Calculated properties

Compound; Symmetry; Case; Method; Remark; Magnetic moment [μ_B/atom]; measured
tetragonal Hf2ZrCo3 intermetallic; P4/mmm; (110) surface, 4.4 Å film; DFT-PBEsol; -; 0.0; -
tetragonal RuCs2Cl4Br2; I4/mmm; -; PBEsol+SOC; -; 0.2; -
monoclinic manganese aluminum silicide (Mn2Al3Si2); Cm; -; hybrid DFT (HSE06); -; 0.1; -
monoclinic chromium gallium selenide (CrGaSe3); P21/m; freestanding sheet, 2 layers; hybrid DFT (HSE06); -; 0.6; -
tetragonal Ti3Co2Cu intermetallic; P4/mmm; (110) surface, 6.3 Å film; DFT (r2SCAN); doubtful; 0.0; -
tetragonal Ni4MnSi2Ge4; I-42m; -; DFT-PBEsol; -; 0.4; -
trigonal Sr2Ni3 intermetallic; P-3m1; (10-10) surface, 3.5 Å film; hybrid DFT (HSE06); -; 0.5; -
monoclinic magnesium manganese fluoride (MgMnF4); C2/c; (001) surface, 5.5 Å film; HISS; -; 0.8; -
hexagonal HNiOCl; P63mc; -; DFT (r2SCAN); -; 0.5; -
tetragonal Fe2Al3 intermetallic; I4/mmm; (001) surface, 21.4 Å film; DFT (LDA); -; 0.0; -
Ti5Ga3; I4/mcm; (101) surface, 4.4 Å film; DFT (r2SCAN); -; 0.7; -
MoGe2O6; C2/c; -; DFT (r2SCAN); -; 0.2; -
ZrFe4Si2; P42/mnm; -; hybrid DFT (HSE06); -; 1.5; -
Li2OsCl6; R-3; sheet, 2 layers; hybrid DFT (HSE06); -; 0.2; -
monoclinic copper ruthenium oxide (Cu2Ru3O8); C2/m; -; DFT-PBEsol; -; 0.1; -
orthorhombic gadolinium silicide (GdSi); Pnma; -; PBEsol+U; -; 3.7; saturation moment per atom 3.65 μB (single crystal, in a saturating field, 4.2 K, pulsed-field magnetization up to 40 T)
tetragonal gadolinium scandium germanide (GdScGe); I4/mmm; -; rMS-RPBEl; -; 2.7; saturation moment per atom 2.333 μB (approximate)
triclinic lutetium scandium iridium oxide (Lu4Sc2IrO12); P1; -; DFT (r2SCAN); -; 0.2; -
Ir2Pt intermetallic; -; film, in (010) orientation,, about 12 Å thick, with Co for the outermost Ir; HSEsol; -; 0.7; -
orthorhombic FePt6 intermetallic; Immm; -; MS-PBEl; -; 0.6; -
hexagonal yttrium manganese aluminum silicide (Y3MnAl3Si2); P-62m; (10-10) surface, 5.9 Å film; PBEsol+SOC; not the ground state; 0.3; -
LaCo2P2; P4/nmm; -; SOGGA; -; 0.1; LaCo2P2 (I4/mmm): saturation moment per atom 0.16 μB
Fe2Co3Ni2 intermetallic; -; film, in (100) orientation,, about 8 Å thick (on the ordered crystal's own axes); hybrid DFT (HSE06); -; 1.9; -
VNbO4; C2/m; (110) surface, 3.7 Å film; DFT-PBEsol; -; 0.3; -